Computed values

r2SCAN+rVV10 predicts that CsTb2Ag3Se5 (Cmcm) has a V/N of 26.0 Å3/atom. Experimentally, CsTb2Ag3Se5 (Cmcm) has a volume of 26.14 Å³/atom (diffraction). HSE06 hybrid DFT predicts that Ca4MnO5 (I4/m) has a V/N of 13.2 Å3/atom.